Q: What does DFT-r2SCAN give for cubic NiP2 in Pa-3?
A: The highest vibration at Γ, without the longitudinal shift is 495 cm⁻¹, the lowest optical vibration is 173 cm⁻¹ and the root-mean-square frequency of the vibrations is 323 cm⁻¹.

Task: estimate the r²SCAN+rVV10 result for LuTe in P-6m2.
Answer: density 9.23 g/cm³, cohesive energy 4.87 eV/atom and states at Fermi level 0.38 per eV per atom

Q: What does DFT-r2SCAN give for LuTiN2 in R-3m?
A: The density is 9.34 g/cm³, the energy above competing phases is 78 meV/atom, the cohesive energy is 6.58 eV/atom and the states at Fermi level is 0.34 per eV per atom.

Task: estimate the DFT-r2SCAN result for NaIF4 in I4/mcm.
Answer: electronic permittivity by r2SCAN 2.48

Q: What does r²SCAN+rVV10 give for ZrTaO3(BO3) in R3?
A: The magnetic moment is 0.00 μB/atom.

Task: estimate the DFT-r2SCAN result for TiMo in Fd-3m.
Answer: largest atomic moment 0.80 μB, magnetisation 0.37 T, size of the spin polarisation at Fermi level 27 % and lead of parallel spins over the best other order 12 meV per magnetic atom

Q: What does r²SCAN+rVV10 give for Ag2PbZnS4 in I-4?
A: The density is 5.48 g/cm³, the energy above competing phases is 111 meV/atom and the cohesive energy is 3.28 eV/atom.

Task: estimate the r²SCAN+rVV10 result for ThTaN3 in Pnma.
Answer: hole mass in the heaviest direction 0.73 mₑ, holes' distance to the next band at their edge 0.02 eV, electrons' least distance to the next band, among the states near their edge 0.14 eV, holes' least distance to the next band, among the states near their edge 0.00 eV, distance from the electrons' edge to the other spin's 0.00 eV and distance from the holes' edge to the other spin's 0.00 eV

Q: What does r²SCAN+D4 give for NbSeF3 in R3m?
A: The formation energy is -2.44 eV/atom.

Q: What does DFT-r2SCAN give for LaPd3B2 in P6/mmm?
A: The volume is 14.5 Å³/atom.

Q: What does DFT-r2SCAN give for Li4Cu2NiO5 in C2/m?
A: The largest atomic moment is 1.57 μB and the magnetisation is 0.00 T.

Task: estimate the DFT-r2SCAN result for Ir4CuB2 in C2/m.
Answer: magnetic moment 0.00 μB/atom

Task: estimate the DFT-r2SCAN result for LuGaTe2 in Fd-3m.
Answer: formation energy -0.97 eV/atom

Q: What does DFT-r2SCAN give for Li2PtH3 in Immm?
A: The magnetic moment is 0.00 μB/atom.

Task: estimate the r²SCAN+rVV10 result for PdSiSe in Pca21.
Answer: static dielectric constant 27.5

Task: estimate the DFT-PBEsol result for Ca2MgCd in P4/mmm.
Answer: phonon-limited resistivity at 300 K along the best direction 12.46 μΩ cm, ratio of the highest to the lowest resistivity by direction 1.11, phonon-limited resistivity at 77 K by Ziman's formula 2.49 μΩ cm, rise of the phonon-limited resistivity with temperature at 300 K 0.35 % per K, Drude lifetime of the electrons at 300 K 13.8 fs and plasma energy in PBEsol 5.23 eV

Q: What does DFT-r2SCAN give for ThSb in Fm-3m?
A: The width of the hyperbolic range of photon energy is 0.00 eV, the chroma C* is 11, the lightness L* is 62, the redness a* is -2, the yellowness b* is -11 and the least plasma energy over polarisations is 4.84 eV.

Task: estimate the DFT-r2SCAN result for Na2CaHg in P4mm.
Answer: formation energy -0.27 eV/atom

Task: estimate the DFT-r2SCAN result for Li2MgSi in Fm-3m.
Answer: volume 15.2 Å³/atom

Task: estimate the DFT-r2SCAN result for SmTiTaO6 in Pna21 (remark: 4f moments left out).
Answer: magnetic moment 0.00 μB/atom

Task: estimate the r²SCAN+rVV10 result for BaMg2PbSn in P4/nmm.
Answer: volume 29.9 Å³/atom

Q: What does DFT-r2SCAN give for LiMg2In in Fm-3m?
A: The formation energy is -0.20 eV/atom.

Task: estimate the r²SCAN, for the best-conducting or the mean polarisation result for MgCu4In in F-43m (remark: above a zero of ε1 at 1.69 eV that is too damped to count).
Answer: energy of the lowest plasmon for the best-conducting or the mean polarisation 12.28 eV

Q: What does DFT-r2SCAN give for Cs4Ta3SbF24 in R-3?
A: The electronic permittivity is 2.03, the lowest optical vibration at Γ is 15 cm⁻¹ and the highest vibration at Γ, with the longitudinal shift is 686 cm⁻¹.

Task: estimate the DFT-r2SCAN result for Ti2Sn in I4/mmm.
Answer: volume 19.2 Å³/atom
Measurements on Ti2Sn (P63/mmc) find a volume of 17.81 Å³/atom (diffraction).

Task: estimate the DFT-r2SCAN result for Ni3Pt2Si2S9 in C2/m.
Answer: volume 21.1 Å³/atom

Task: estimate the Boltzmann equation in PET-MAD, on a structure that the potential relaxed and DFT didn't result for LiAlSi2S6 in Cc (temperature: 300).
Answer: share of the lattice thermal conductivity that is tunnelling between modes at 300 K by the Boltzmann equation in a learned potential 22 %, share of the heat-carrying phonons' scattering that is by four-phonon collisions at 300 K by the Boltzmann equation in a learned potential 27 % and free path beyond which half of the heat is carried at 300 K by the Boltzmann equation in a learned potential 14.4 nm

Q: What does DFT-r2SCAN give for NbZnAl2 in I4/mmm?
A: The logarithmic mean energy of the phonons that couple is 25.9 meV and the product of λ and the phonons' mean square energy in r2SCAN is 140 meV².

Task: estimate the DFT-r2SCAN result for YAl in Pm-3m.
Answer: width of the hyperbolic range of photon energy 0.00 eV, chroma C* 3, lightness L* 83, redness a* -1, yellowness b* 3 and least plasma energy over polarisations 3.77 eV

Q: What does DFT-HSE06 give for Cu2MgSiS4 in Pmn21?
A: The calculated band gap is 3.07 eV.
Experiment gives it a band gap of 3.2 eV (orthorhombic).

Task: estimate the DFT-r2SCAN result for CuGaSi2P4 in Pmn21.
Answer: electronic permittivity 10.97, lowest optical vibration at Γ 80 cm⁻¹ and highest vibration at Γ, with the longitudinal shift 525 cm⁻¹

Task: estimate the DFT-r2SCAN result for LiTiIr2 in P4/mmm.
Answer: formation energy -0.70 eV/atom